PBEsol gives ordered Sn₀.₁Ge₀.₁Si₀.₈ (R3m) a theoretical electronic band gap of 0.0 eV.
LDA (VWN) predicts that a nanosheet of zirconium diselenide has a harmonic mean of the directional hole effective masses of 0.159 m0.
PBE gives RuIrCo₂ (C2/m) a theoretical electronic band gap of 0.0 eV.
LAK predicts that O3-sodium cobalt oxide (R-3m) has an E_form of -1.7 eV/atom.
HSE06@PBE gives NaAg2PS4 (I-42m) a theoretical electronic band gap of 2.8 eV.
r2SCAN+D3(BJ) gives ordered In₀.₇₅Ga₀.₂₅Se (P3m1) (remark: doubtful: it includes the strain energy of another functional's geometry) an E_form of -0.6 eV/atom.
PBE predicts that ordered Ta₀.₅Nb₀.₅N (C2) (under biaxial strain of +0.5% in the (010) plane) has a volume per atom of 12 Å3/atom.
SevenNet-l3i5 (machine-learned potential) predicts that ZrNbN₂ (P4/mmm) ((110)-plane biaxial strain: -3.6%, cell clamped out of plane) (remark: without LO-TO splitting) has a highest optical phonon frequency at Γ of 587 cm-1.
PBE+D3(BJ)+SOC predicts that SnS2 (Fd-3m) (remark: doubtful: it includes the strain energy of another functional's geometry) has a ΔE (vs. P63mc phase) of 4.33 meV per atom.
MACE-MPA-0 (machine-learned potential) predicts that TiMoS₃ (P2₁/m) (under biaxial strain of -1.5% in the (001) plane) has a volume per atom of 17 Å3/atom.
PET-OMat-S (machine-learned potential) gives HfTi₃C₃N (R3m) (under biaxial strain of -0.5% in the (0001) plane) a strain energy of 0.887 meV per atom and a mean in-plane normal stress in the tension-positive convention of -2.657 GPa.
PBEsol predicts that a nanosheet of ordered W₀.₅Mo₀.₅S₂ has a CBM depth below vacuum of 4.0 eV.
PBEsol predicts that CoCuIn₂ (P-6m2) (under 6 GPa) has a dilatation ΔV/V of -5.208 %.
vdW-DF-cx predicts that Ba₃Mo₂O₇ (I4/mmm) has an E_form of -2.8 eV/atom.
r²SCAN predicts that alpha-nickel monosulfide has a volume per atom of 13 Å3/atom. In experiments on it, the volume is 13.71 Å³/atom (300 K, diffraction).
r2SCAN+D3(BJ) gives lanthanum aluminum oxide (Cmcm) (remark: doubtful: it includes the strain energy of another functional's geometry) an E_form of -3.7 eV/atom. Experimentally, LaAlO3 (perovskite, R-3c) has a formation enthalpy of -1801.6 kJ/mol, or -3.7345 eV/atom (298 K).
PBE gives ordered MgSi₀.₅Ge₀.₅O₃ (R3) (remark: doubtful) a harmonic mean of the directional hole effective masses of 2.612 m0.
PBEsol predicts that Fe₇Ru (Im-3m) has a net magnetic moment μ of 2.1 μB/atom.
revPBE+D3(BJ) predicts that Al2PAs (R-3m) has an E_form of -0.3 eV/atom.
PBEsol predicts that NbW2CN2 (P3m1) has an E_form of -0.2 eV/atom.
LDA predicts that YAl₂N₃ (C2/c) has a theoretical smallest valence-to-conduction band gap at the same k-point of 2.011 eV.
GFN1-xTB (tight binding) predicts that AlB₄N₄P (R3m) (under biaxial strain of -0.75% in the (0001) plane) has a volume per atom of 8 Å3/atom.
LDA gives Sr₃HfMn₂O₉ (P4mm) ((001)-plane biaxial strain: -2.25%, cell clamped out of plane) a theoretical electronic band gap of 0.0 eV.
LDA gives Ga₂AlN₃ (Immm) (under uniaxial strain of -2% in the [100] direction) a theoretical smallest valence-to-conduction band gap at the same k-point of 1.353 eV. In the lab, Ga2AlN3 (alloy, P63mc) shows a band gap of 4.09 eV (film, photoluminescence peak).